Simulation summary

At the SCAN+rVV10 level, a substitutional Sn impurity at the Al site ($\mathrm{Sn_{Al}}$) (next to 3 Mg and 6 Y) in trigonal MgYAl (space group P31m, no. 157) (1/9 substitution) shows a N(E) within ~0.4 eV of E$_F$ of 0.392 states/eV per atom. At the SOGGA level, the neutral F vacancy ($\mathrm{V_{F}}$) (site 1 of 6) in a sheet of CaSb$_2$F$_{12}$ (30-site supercell, all Δμ = 0 relative to the elemental phases) (remark: doubtful: it includes the strain energy of another functional's geometry) shows a formation energy of 3.66 eV. At the PBEsol level, the neutral Fe vacancy ($\mathrm{V_{Fe}}$) (next to 8 Fe and 4 Pd) in tetragonal Fe$_6$PtPd (space group P4/mmm, no. 123) (32-atom simulation cell) shows a mean outward relaxation of the nearest neighbours around the defect of -0.045 Å and a largest atomic shift in the host crystal of 0.087 Å. At the PBEsol level, rhombohedral MgCd$_2$Zn$_2$Se$_5$ (space group R3m, no. 160) shows a lowest optical phonon frequency at Γ (imaginary shown as negative) of 25.52 cm⁻¹. According to MS1, the (110) cubic MgHfIr$_2$ surface (space group Fm-3m, no. 225) (6.7 Å thin film) (remark: doubtful: it includes the strain energy of another functional's geometry) has an E$_{surf}$ of 2.28 J m⁻². At the SG4 level, Cu4ZnCdGe2Te8 (space group C2) shows an energy of mixing ΔE$_{mix}$ (reference states: Cu$_2$CdGeTe$_4$ and Cu$_2$ZnGeTe$_4$, both in space group C2) of 2.174 meV per atom. According to LDA, the neutral Au vacancy ($\mathrm{V_{Au}}$) (site 4 of 5) in tetragonal Au$_{14}$AgAl (space group P4/mmm, no. 123) (32-site supercell, all Δμ = 0 relative to the elemental phases) (remark: doubtful: it includes the strain energy of another functional's geometry) has a formation energy of 0.96 eV. At the HSE12s level, the neutral Sc vacancy ($\mathrm{V_{Sc}}$) in trigonal Sc$_3$Ru$_2$In$_3$ (space group P31m, no. 157) (24-atom simulation cell) shows a N(E) within ~0.4 eV of E$_F$ of 0.540 states/eV per atom. According to TM, the (010) orthorhombic TiW$_2$NbO$_8$ surface (space group Imm2, no. 44) (10.3 Å thin film) has a computed E$_g$ of 0.00 eV. According to HSE06, orthorhombic Zr$_2$AgAuZn$_4$ (space group Amm2, no. 38) has a volume of 17.3 A^3/atom. According to SG4, a substitutional Zr impurity at the Nb site ($\mathrm{Zr_{Nb}}$) (site 2 of 2) in rhombohedral Ta$_2$Nb$_2$TiC$_5$ (space group R3m, no. 160) (1/8 substitution) (remark: doubtful: it includes the strain energy of another functional's geometry) has a substitutional energy of -0.42 eV. At the PBEsol level, As substituting for Se in a sheet of HgTeSe2 (1 in 24) shows a net spin magnetization integrated over the cell of 1 μB and a largest single-site spin moment (m$_{max}$) of 0.099 μB. At the HSE06 level, the (001) surface of NaHF2 (space group Pnnm) (6.9 Å film) shows an ionisation energy of 9.89 eV. According to PBEsol, a (110) film of Pt3Ag7 (about 9 Å thick ({111} on the underlying cubic axes)) has a lattice parameter a of 4.923 Å, a b of 14.12 Å, a mean NN distance of 2.763 Å and a thickness between the outermost atoms of 7.078 Å. According to SevenNet-l3i5 (machine-learned potential), the (100) surface of LaAuZn2In (space group I-4m2) (4.4 Å film) has an E$_{surf}$ of 0.60 J m⁻². At the PET-OMAD-S (machine-learned potential) level, the (001) tetragonal Ti$_2$Rh$_3$ surface (space group I4/mmm, no. 139) (22.4 Å thin film) shows an E$_{surf}$ of 1.69 J m⁻². At the HISS level, orthorhombic Cu$_2$SiS$_3$ (space group Imm2, no. 44) shows a computed smallest valence-to-conduction band gap at the same k-point of 1.683 eV. Experiment gives Cu2SiS3 (Cc) a band gap of 2.56 eV (powder). According to PBEsol, Cr substituting for Fe in FeCo3Ni (space group R3m) (1 in 7) (remark: doubtful) has a lattice parameter a of 2.455 Å, a c-axis lattice parameter of 30.19 Å, a mean distance between the dopant and its 12 nearest neighbours of 2.463 Å and a change in average atomic volume of -0.342 %. At the HSE06 level, tetragonal HfZrZn$_2$ (space group P4/mmm, no. 123) shows a computed energy separation between the highest filled and lowest empty states of 0.000 eV. At the TASK level, the (110) surface of RuCo2Al (space group Fm-3m) (6.1 Å film) shows a N(E) within ~0.2 eV of E$_F$ of 0.714 states/eV per atom, a spin polarization near E$_F$ of -50.24 % and a largest single-site spin moment (m$_{max}$) of 1.821 μB. At the HSE06 level, the (100) orthorhombic Nb$_3$AsP$_2$ surface (space group Fdd2, no. 43) (3.6 Å thin film) (remark: doubtful) shows an electron affinity χ of 4.09 eV. At the LDA level, the (010) orthorhombic ScInN$_2$ surface (space group Pmc2$_1$, no. 26) (18.3 Å thin film) shows a computed E$_g$ of 1.25 eV. At the LDA level, a neutral Te-on-W antisite defect ($\mathrm{Te_{W}}$) (next to 5 S and 1 Te) in monoclinic W$_2$S$_3$Te (space group P2/m, no. 10) (24-atom simulation cell) (remark: doubtful) shows a net spin magnetization integrated over the cell of 0.238 μB and a largest single-site spin moment (m$_{max}$) of 0.043 μB. According to HSE06, a neutral Ti vacancy in Ti6Ni7Al16 (space group Fm-3m) (29-atom cell, from the pure elements) (remark: doubtful: it includes the strain energy of another functional's geometry) has a formation energy of 2.75 eV.